Calculated properties

tetragonal CrAlF₆ in P4/mmm, #123, magnetic configuration: parallel by GGA-PBEsol -> largest spin moment on one atom 2.294 μB
monoclinic C₅H₁₃Cl₃N₂Mn in P2₁, #4 by LAK -> largest spin moment on one atom 4.444 μB
CrFCl2 in Immm, -1% biaxial strain in the (001) plane by DD-r²SCANH -> largest spin moment on one atom 2.941 μB
rhombohedral TiMnO₃ in R3c, #161, -2.4% equibiaxial strain in (0001), other strain components zero by LDA -> largest spin moment on one atom 4.455 μB; vs measured: unstrained TiMnO3 (R3c): ordered moment 3.9 μB (for Mn, 2 K, neutron diffraction)
monoclinic H₄NiO₂F₂ in C2/m, #12 by MS-PBEl -> largest spin moment on one atom 1.750 μB, median energy of the optical transitions 14.31 eV
Mn3FeSn2F12 in C2 by r²SCAN+rVV10 -> largest spin moment on one atom 4.389 μB
monoclinic AgCrP₂S₆ in P2/c, #13, ε = +2.4% along [001], all other strain components zero by HSE (remark: not the ground state) -> largest spin moment on one atom 2.925 μB
Cs2MnF2Cl4 in I4/mmm by GAM -> largest spin moment on one atom 3.134 μB, magnetocrystalline anisotropy (positive for an easy axis) -0.015 meV/atom, magnetocrystalline anisotropy per volume (positive for an easy axis) -0.092 MJ/m³, orbital moment of the most magnetic element 0.003 μB
cubic perovskite BaNpO₃ by TM -> largest spin moment on one atom 3.066 μB
triclinic C₁₄H₁₆Cu₂N₈S₄ in P1̄, #2, under 1.5 GPa pressure by HSE06+D3(BJ) -> largest spin moment on one atom 0.592 μB
UWB4 in Cmmm, +2% biaxial strain in the (001) plane by r²SCAN (remark: doubtful) -> largest spin moment on one atom 1.847 μB, energy relative to the unstrained cell 12.03 meV/atom, mean in-plane stress, positive in tension 9.033 GPa
orthorhombic CuMoO₄ in Cmcm, #63 by mBJ -> largest spin moment on one atom 0.818 μB
monoclinic Cu₂MnSiS₃Se in Cm, #8, under 2.5 GPa pressure by LDA -> largest spin moment on one atom 4.073 μB
orthorhombic LaMn₂SiN in Cmcm, #63, -0.75% strain applied along the [100] axis by GGA-PBEsol -> largest spin moment on one atom 1.915 μB
monoclinic Ti₂NbVO₈ in P2/m, #10, (001) plane strained biaxially by +1% by HSE -> largest spin moment on one atom 1.819 μB
trigonal Ba₃ScMn₂O₉ in P3̄m1, #164 by HSE (remark: not the ground state) -> largest spin moment on one atom 2.872 μB
tetragonal EuOBr in P4/nmm, #129, ε = +2.4% along [001], all other strain components zero by HSE06+D3(BJ) -> largest spin moment on one atom 5.913 μB
orthorhombic BaSrRu₂O₆ in Imm2, #44, +0.75% strain applied along the [001] axis by HSE -> largest spin moment on one atom 1.417 μB
AmOBr, two-dimensional structure by GGA-PBEsol -> largest spin moment on one atom 5.305 μB
cubic C₄H₁₂Br₄FeP in F4̄3m, #216, (001) plane strained biaxially by +1% by HSE06+D3 -> largest spin moment on one atom 3.950 μB, energy relative to the unstrained cell 0.044 meV/atom, mean in-plane stress, positive in tension 0.134 GPa
orthorhombic IrF₄ in Fdd2, #43 by HSE -> largest spin moment on one atom 0.737 μB
CoSnF6 in R-3 by AM05 -> largest spin moment on one atom 2.569 μB
Na2VS2F in C2/m, +1.12% shear strain between [010] and [100] by HISS (remark: doubtful: the result may have an error that comes from the set-up or the analysis) -> largest spin moment on one atom 1.852 μB
Fe4TiSnO8 in I-4m2 by PBE+U -> largest spin moment on one atom 3.730 μB